{"formula": "Mg3Fe4V6O24", "sg": "P-1", "xc": "DFT-r2SCAN", "shear modulus G [GPa]": 46, "E-modulus [GPa]": 118}
{"formula": "MgB2C2", "sg": "I4/mcm", "xc": "DFT-HSE06", "calculated minimum direct band gap [eV]": 2.03, "ρ [g/cc]": 2.56, "energy above the convex hull of competing phases [meV atom⁻¹]": 155}
{"formula": "arsenopyrite-type FeAsTe", "xc": "r2SCAN+rVV10", "formation energy [eV atom⁻¹]": -0.15}
{"formula": "Co2FeAl", "sg": "Fm-3m", "xc": "DFT-r2SCAN", "ρ [g/cc]": 7.38, "energy above the convex hull of competing phases [meV atom⁻¹]": -8, "E_coh [eV atom⁻¹]": 4.81, "total DOS at the Fermi energy [per eV per atom]": 0.22}
{"formula": "D019 WIr3", "sg": "P63/mmc", "case": "(10-13) surface", "xc": "r2SCAN+rVV10", "work function Φ [eV]": 5.01}
{"formula": "Ge7TaTe16", "sg": "I-4", "xc": "r2SCAN+rVV10", "formation energy [eV atom⁻¹]": -0.01}
{"formula": "Ba4LaO5", "sg": "I4", "xc": "r2SCAN+rVV10", "V/N [Å³/atom]": 20.0}
{"formula": "CaMgTi2O6", "sg": "R3", "xc": "r2SCAN+U", "magnetic moment [μ_B/atom]": 0.00}
{"formula": "SrSn3Sb4", "sg": "Pnma", "xc": "r2SCAN+rVV10", "shear modulus G [GPa]": 22, "E-modulus [GPa]": 55}
{"formula": "TiPd5Ge", "sg": "P4/mmm", "case": "(001) surface plane", "xc": "DFT-r2SCAN", "r²SCAN adsorption energy of H [eV]": -0.44, "r²SCAN adsorption energy of S [eV]": -1.701, "E_ads(H) − E_ads(S) (r2SCAN) [eV]": 1.26}
{"formula": "AgCd2AlS4", "sg": "Pmn21", "xc": "DFT-HSE06", "calculated minimum direct band gap [eV]": 2.63, "calculated E_g (with SOC) [eV]": 2.62, "ρ [g/cc]": 4.32, "energy above the convex hull of competing phases [meV atom⁻¹]": -3}
{"formula": "Cu2CdGeTe2S2", "sg": "C2", "xc": "DFT-HSE06", "calculated band-gap energy [eV]": 1.10}
{"formula": "orthorhombic barium titanate", "case": "(100) surface plane", "experiment": "BaTiO3 (phase not stated): electron affinity 3.82 eV (conduction band minimum relative to vacuum)", "xc": "r2SCAN+rVV10", "remark": "from the mean of two faces 3.6 eV apart; about 1.4 eV more on a face of like energy", "electron affinity at the semilocal level [eV]": 2.40, "IE (semilocal DFT) [eV]": 4.97}
{"formula": "SrBi2Te4", "sg": "R-3m", "xc": "the study of doping limits (r2SCAN+rVV10, against HSE06's band edges)", "upper limit of the Fermi level under n-type doping, measured down from the CBM [eV]": 0.44, "lowest Fermi level attainable by p-type doping, referenced to the VBM [eV]": 0.59, "higher of the two doping limits, each measured into the gap from its band edge [eV]": 0.59}
{"formula": "YbNi2", "sg": "Fd-3m", "xc": "DFT-r2SCAN", "magnetic moment [μ_B/atom]": 0.21}
{"formula": "Ba2HfS4", "sg": "I4/mmm", "xc": "r2SCAN+rVV10", "formation energy [eV atom⁻¹]": -2.26}
{"formula": "Sr8CeZr7O24", "sg": "P-1", "case": "(11-1) surface plane", "xc": "DFT-r2SCAN", "surface energy [J/m²]": 1.25}
{"formula": "Sc8CoZn2", "sg": "C2/m", "xc": "DFT-r2SCAN", "V/N [Å³/atom]": 20.7}
{"formula": "HfOS (hafnium oxysulfide)", "sg": "P213", "xc": "DFT-r2SCAN", "ρ [g/cc]": 8.21, "energy above the convex hull of competing phases [meV atom⁻¹]": -4, "E_coh [eV atom⁻¹]": 6.86}
{"formula": "MgTi3Co4", "sg": "R-3m", "xc": "DFT-r2SCAN", "magnetic moment [μ_B/atom]": 0.25}
{"formula": "Hf3Ti2Al3", "sg": "P63/mcm", "xc": "DFT-r2SCAN", "magnetic moment [μ_B/atom]": 0.00}
{"formula": "delafossite-type copper tantalum nitride", "experiment": "band gap 1.5 eV (delafossite, powder, diffuse reflectance)", "xc": "DFT-HSE06", "calculated band-gap energy [eV]": 1.52}
{"formula": "beta-magnesium silicide", "experiment": "density 1.99 g/cm³ (antifluorite)", "xc": "r2SCAN+rVV10", "ρ [g/cc]": 2.02, "energy above the convex hull of competing phases [meV atom⁻¹]": -79, "E_coh [eV atom⁻¹]": 3.02}
{"formula": "BaTe2O6", "sg": "Cmcm", "xc": "HSE06+D3", "calculated band-gap energy [eV]": 3.50}
{"formula": "ordered MoTe1.5Se0.5", "sg": "P3m1", "xc": "G0W0 with the Wannier-Mott model (from r2SCAN)", "remark": "estimated for the indirect exciton, with the direct one at 1.00 eV, and with the binding by the Wannier-Mott model", "calculated E_g^opt (G0W0+BSE) [eV]": 0.91}
{"formula": "Fe6Ga2Al", "sg": "Cm", "xc": "DFT-r2SCAN", "shear modulus G [GPa]": 71, "E-modulus [GPa]": 184}
{"formula": "SrCu2GeS4", "sg": "P3221", "experiment": "SrCu2GeS4 (trigonal): band gap 2.8 eV", "xc": "DFT-HSE06", "calculated minimum direct band gap [eV]": 2.45, "calculated E_g (with SOC) [eV]": 2.38}
{"formula": "half-Heusler NbCoSb", "xc": "r2SCAN+rVV10", "formation energy [eV atom⁻¹]": -0.21}
{"formula": "Y3AlO6", "sg": "Cmc21", "case": "(110) surface plane", "xc": "the study of adsorption in HSE06+D4 (starting from r2SCAN's structures)", "ΔE_F* (HSE06+D4) [eV]": 0.606}
{"formula": "Zr3N", "sg": "R-3c", "case": "compare: mixture", "xc": "RPBE", "volume calculated with the RPBE functional [Å³/atom]": 18.59, "ΔE_f (RPBE) [eV atom⁻¹]": -0.833}
{"formula": "ErFeRu", "sg": "Imma", "xc": "DFT-r2SCAN", "formation energy [eV atom⁻¹]": -0.29}
{"formula": "Cd3(BO3)2 (cadmium orthoborate)", "sg": "P-1", "xc": "r2SCAN+rVV10", "formation energy [eV atom⁻¹]": -1.95}